## CuSnBi (F-43m, No. 216)
LDA results
mean atomic volume: 23 Å³/atom

## TiGaSi (Cmcm, No. 63)
LDA results
mean atomic volume: 14 Å³/atom

## W2IrNi (Pmm2, No. 25), +3% uniaxial deformation along [100]
PET-OMat-S (machine-learned potential) results
mean atomic volume: 15 Å³/atom

## La5Si (Cmmm, No. 65)
PET-OMat-S (machine-learned potential) results
mean atomic volume: 32 Å³/atom

## Cd2SiGeN4 (I-4, No. 82)
LDA results
mean atomic volume: 12 Å³/atom

## Fe2CoGe (P4/mmm, No. 123)
PET-OMat-S (machine-learned potential) results
mean atomic volume: 12 Å³/atom

## C15 NbCo2, ε_biax = +3% in the (001) plane
HSE06 results
mean atomic volume: 13 Å³/atom
expt.: unstrained NbCo2 (Fd-3m): volume 12.95 Å³/atom (diffraction)

## Sr2BeAs2 (Cmc21, No. 36)
r²SCAN results
mean atomic volume: 27 Å³/atom